Computed values

ordered Cd<sub>0.75</sub>Hg<sub>0.25</sub>Te in No. 215; GAM; mean atomic volume 39 A^3/atom
Sr3AlIn2 in P4/mmm; r2SCAN; polarization-averaged intraband plasma energy 5.359 eV; free-carrier plasma energy in the ab plane 5.447 eV; c-axis Drude plasma frequency 5.180 eV; ρ × λ (directional average) 14.56 10⁻¹⁶ Ω m²; basal-plane ρλ 14.27 10⁻¹⁶ Ω m²; ρ<sub>0λ</sub> along c 15.19 10⁻¹⁶ Ω m²
ε-titanium monoxide, -0.8% biaxial strain in the (10-10) plane; r2SCAN; electronic DOS in a window of about ±0.2 eV centered on the Fermi energy 0.107 states/eV per atom; energy difference ΔE with respect to the unstrained lattice 1.985 meV atom⁻¹; mean biaxial stress (tension positive) -3.832 GPa
Li2CdPbBr6 in R3; optB88-vdW; calculated smallest direct gap 3.018 eV
Rb<sub>2</sub>HOCl in No. 11; MACE-MPA-0 (machine-learned potential); E<sub>f</sub> -1.7 eV/atom
CdZn<sub>5</sub>S<sub>4</sub>Te<sub>2</sub> in No. 8; PET-MAD-S 1.6 (machine-learned potential); mean atomic volume 23 A^3/atom
Y3PdAg2 in P4/mmm; PET-OMat-S (machine-learned potential) (remark: without LO-TO splitting); highest-frequency Γ mode without LO–TO splitting 146 cm^-1
6H-zinc sulfide, at 3 GPa; r²SCANh; mean atomic volume 19 A^3/atom [expt.: ZnS (16-layer polytype, P63mc) at ambient pressure: volume 19.78 Å³/atom (diffraction)]
Rh<sub>4</sub>ZnGe<sub>2</sub> in No. 123; WC; calculated E<sub>g</sub> 0.0 eV
PtRh<sub>5</sub> in No. 189; r2SCAN; ρ<sub>0λ</sub> along c 2.878 10⁻¹⁶ Ω m²
ordered Sn<sub>0.375</sub>Si<sub>0.125</sub>Ge<sub>0.5</sub> in No. 38; AM05; E<sub>f</sub> 0.1 eV/atom
LuAlCO in R-3m, on the lattice of ScAlCO; HSE06; calculated smallest direct gap 2.103 eV
MgBe<sub>2</sub>SeS<sub>2</sub> in No. 9, -2.4% uniaxial strain along [001]; HSE06; mean atomic volume 18 A^3/atom
Y2Sc2Ge2N in I4/mmm; LDA; E<sub>f</sub> -1.4 eV/atom
TiRuPtAl in No. 119; HSE06; calculated E<sub>g</sub> 0.0 eV
Ta4SbC2As in P-6m2; rev-vdW-DF2; E<sub>f</sub> -0.5 eV/atom